Computed values

formula; space group; system; method; volume per atom [Å^3/atom]; experimental value
Sc2ZrGaC; P4/mmm, #123; -; BEEF-vdW; 18.0; -
Sr2TiRuO6; I4/m, #87; pressurized to 5 GPa; DFT (r2SCAN); 11.7; -
lithium tetraiodoaluminate; I-4, #82; -; DFT (PBEsol); 39.1; -
MgAl2S4; P-42m; -; hybrid DFT (HSE06); 21.9; MgAl2S4 (Pnma): volume = 19.10 Å³/atom (diffraction)
Y2Co3Al; R-3m, #166; -; MS-B86bl; 15.8; -
ordered Sc0.75Ga0.25N; I4/mmm, #139; pressurized to 2.5 GPa; PET-OMat-S+D3(BJ) (machine-learned potential); 10.8; -
GeSi5; I-4m2, #119; uniaxial strain ∥ [001]: -2.4%; PET-OMat-S (machine-learned potential); 20.6; -
RbCdSbBr3Cl3; P1, #1; -; DFT (r2SCAN); 35.3; -
Zn3CdIn2P2N8; P1, #1; -; DFT (r2SCAN); 12.0; -
CoNi2Si6; P-3m1, #164; -; DFT (r2SCAN); 12.7; -
Si7C; P-4m2, #115; pressurized to 15 GPa; DFT (PBEsol); 15.4; -
TiCoSi; P4/nmm, #129; pressurized to 15 GPa; DFT (PBEsol); 12.1; -
Cd2OTe; I-42d, #122; biaxially strained by +1.5% in the (001) plane; PET-OMat-S (machine-learned potential); 24.9; -
CsPbTlCl6; P312, #149; -; MACE-MPA-0 (machine-learned potential); 41.2; -
K2PBr5; I4mm, #107; -; SevenNet-l3i5 (machine-learned potential); 35.6; -
silver indium selenide; R-3m, #166; -; MACE-MPA-0 (machine-learned potential); 23.1; AgInSe2 (I-42d): volume = 27.00 Å³/atom (diffraction)